DFT results

r²SCAN+D3(BJ) run on Ga7InS3Se5 (P3m1), at 3 GPa finished: calculated band gap = 1.24 eV
HSE06 run on Au2Cd2La (I4/mmm) finished: calculated band gap = 0.00 eV
HSE06 run on In2TeS (Ima2), +1.2% biaxial strain in the (001) plane finished: calculated band gap = 0.46 eV
HSE06+D3(BJ) run on HfS6TiZr (Cm) finished: calculated band gap = 1.29 eV
HISS run on CdO4U (Cmmm), +1.6% uniaxial strain along [001] finished: calculated band gap = 4.66 eV
HSE06 run on Hg2SiTe4 (I-42m) finished: calculated band gap = 1.40 eV
rVV10 run on C24H12B2N4S4 (P-1), at 0.5 GPa finished: calculated band gap = 0.57 eV
DD-r²SCANH run on MoO4Zn (I4_1/a) finished: calculated band gap = 3.41 eV; vs experiment: MoO4Zn (P2/c): band gap 3.17 eV (powder, diffuse reflectance)
HISS+SOC run on MgCdZn2Se2S2 (Cm) finished: calculated band gap = 2.87 eV
HSE06 run on AlCu9IrNi (P3m1) finished: calculated band gap = 0.00 eV
PBEsol run on SrTeSe2 (P4mm) finished: calculated band gap = 0.00 eV
LDA run on Mo2Ni (I4/mcm), +1.6% biaxial strain in the (001) plane, other dimensions held finished: calculated band gap = 0.00 eV
HSE06 run on CoSe8Ti4 (C2/m), on the lattice of Ti4CoS8 finished: calculated band gap = 0.00 eV
HSE06 run on FGeO3PbTl (P-6m2) finished: calculated band gap = 3.34 eV
PBE0@PBE run on O6TeW (Cmmm), +0.8% biaxial strain in the (100) plane finished: calculated band gap = 3.42 eV
HSE06 run on Pt2Se8SnZr (P1), -2% biaxial strain in the (001) plane finished: calculated band gap = 0.96 eV
DD-r²SCANH run on C6H7N3OS (P2_1/c), at 1 GPa finished: calculated band gap = 4.50 eV
HSE06 run on Hf3Al5 (Pmmm), on the lattice of Hf3Ga5 finished: calculated band gap = 0.00 eV
PBEsol run on Cu2Sn2Y (P4/nmm) finished: calculated band gap = 0.00 eV
HSE06 run on CdSe5Sn4 (I4/m), -0.75% biaxial strain in the (001) plane finished: calculated band gap = 0.23 eV
LDA run on S4Se2Sn2V (Cm), no spin finished: calculated band gap = 0.00 eV
SCAN+rVV10 run on Cl6HgMn (C2/m) finished: calculated band gap = 0.99 eV
HSE06 run on NiTi2Zn5 (I4/mmm), -0.5% biaxial strain in the (110) plane finished: calculated band gap = 0.00 eV
HSE06+D3 run on GeH2ClI (Pna21), at 6 GPa finished: calculated band gap = 4.21 eV